tetragonal ordered Ta₀.₅Nb₀.₅VO₅ [P4, tetragonal], sheared by +3.38% between the [100] and [001] axes | PET-OMAD-S (machine-learned potential) | energy relative to the unstrained structure: 1.649 meV per atom | shear stress σ_s: 1.191 GPa
tetragonal NaLaPI [P4/mmm, tetragonal], with the lattice vectors of NaLaAsI | GW (G0W0 from PBE) | calculated band-gap energy: 0.57 eV
trigonal Ti₄In₂CN [P3̄m1, trigonal], +3% [112̄0] uniaxial strain | MACE-MPA-0 (machine-learned potential) | energy relative to the unstrained structure: 8.486 meV per atom | stress along the uniaxial loading direction (positive for tension): 5.963 GPa
open-framework Si (Si24) [Cmcm] | DFT (PBE) | cell length a: 3.852 Å | cell parameter along the b axis: 10.75 Å | length of lattice vector c: 12.74 Å | ρ: 2.122 g/cm^3 | mean nearest-neighbour (NN) spacing: 2.353 Å | minimum distance from Si to any other atom: 2.348 Å; vs experiment: a = 3.818, b = 10.692, c = 12.637 Å (powder X-ray diffraction, on the paper's own axes), density 2.163 g/cm³ (Si24)
CoFe [R-3m], -0.75% uniaxial strain along [0001] | DFT (PBEsol) (remark: doubtful) | electronic DOS in a window of about ±0.2 eV centered on the Fermi energy: 1.272 states/eV per atom | spin polarisation near the Fermi level: -35.10 %
cubic BaCaMgTeO₆ [F4̄3m, cubic], with the lattice vectors of BaSrMgTeO₆ | DFT (PBE) | electron effective mass: 0.34 m₀
trigonal Fe₃Pd₄Ni₂Si₃ [P3̄m1, trigonal] | AM05 (remark: doubtful: the average over energy may be far from the value at the Fermi level itself, and can even change the other way) | electronic DOS in a window of about ±0.4 eV centered on the Fermi energy: 0.891 states/eV per atom
Mo2SSe3 [P3m1] | GFN1-xTB (tight binding) (remark: doubtful: it relaxed to a cell whose proportions differ from the given one's by over 8%) | volume: 19.6 Å³/atom
tetragonal SrNbO₃ [I4/mcm, tetragonal], at 5 GPa | PET-OMat-S (machine-learned potential) | volume: 13.2 Å³/atom; vs experiment: SrNbO3 (Pnma) at ambient pressure: volume 13.07 Å³/atom (diffraction)
tetragonal Pb₃Hf₂ZrO₉ [P4/mmm, tetragonal] | SevenNet-l3i5 (machine-learned potential) (remark: without LO-TO splitting) | highest Γ-point phonon frequency: 717 cm-1
KAlO2 [Fd-3m] | DFT (PBEsol) | incompressibility: 96 GPa
trigonal Ta₂CN [P3m1, trigonal], (0001) biaxial strain, ε = -3% | DFT (r2SCAN) | electronic DOS in a window of about ±0.2 eV centered on the Fermi energy: 0.506 states/eV per atom | average v_F: 3.955 10⁵ m/s | energy relative to the unstrained structure: 24.36 meV per atom | average in-plane stress (tensile positive): -10.14 GPa
tetragonal Fe₂Pt₃ [I4/mmm, tetragonal] | DFT (PBE) | calculated band-gap energy: 0.00 eV
cubic Ru₂CoNi [Fm3̄m, cubic], at 6 GPa | DFT-LDA | volume: 11.5 Å³/atom
trigonal ordered GaSe₀.₅S₀.₅ [P3m1, trigonal], P3m1 ordering, 33% unlike pairs | PET-OMAD-S+D3(BJ) (machine-learned potential) | volume: 21.5 Å³/atom
orthorhombic europium(II) hydride [Pnma, orthorhombic], (001) biaxial strain, ε = +1.5% | SCAN | net spin moment: 2.33 μ_B/atom
hcp magnesium | revTPSS | electronic DOS in a window of about ±0.2 eV centered on the Fermi energy: 0.404 states/eV per atom | average v_F: 9.517 10⁵ m/s
tetragonal ordered Mg₀.₅Cd₀.₅CuO₂ [P4mm, tetragonal], at 2.5 GPa | rev-vdW-DF2 | volume: 12.3 Å³/atom
rhombohedral Cd₅Sn [R32, rhombohedral], (0001) biaxial strain, ε = -1% | DFT (PBEsol) | cell length a: 5.240 Å | length of lattice vector c: 16.39 Å | ρ: 8.703 g/cm^3 | mean nearest-neighbour (NN) spacing: 3.010 Å | shortest Sn–neighbor distance in the first coordination shell: 3.026 Å | longest center-to-vertex distance in the Sn coordination polyhedron: 3.247 Å
Ga3AlP4 [Cm], +3% biaxial strain in the (001) plane, other dimensions held | DFT (PBE) | mean nearest-neighbour (NN) spacing: 2.418 Å | shortest P–neighbor distance in the first coordination shell: 2.403 Å | longest center-to-vertex distance in the P coordination polyhedron: 2.452 Å
Ba2SrTi3O9 [Cmmm], at 5 GPa | DFT (PBEsol) | electron effective mass: 0.55 m₀
NaBiSn2O6 [P4mm] | GW (G0W0 from PBE) | calculated band-gap energy: 2.57 eV
BiMn2PO6 [R3m] | DFT (PBE) | E_f: -1.47 eV atom⁻¹
monoclinic ordered In₂S₁.₅Te₁.₅ [C2/m, monoclinic] | r2SCAN+rVV10 | E_f: -0.52 eV atom⁻¹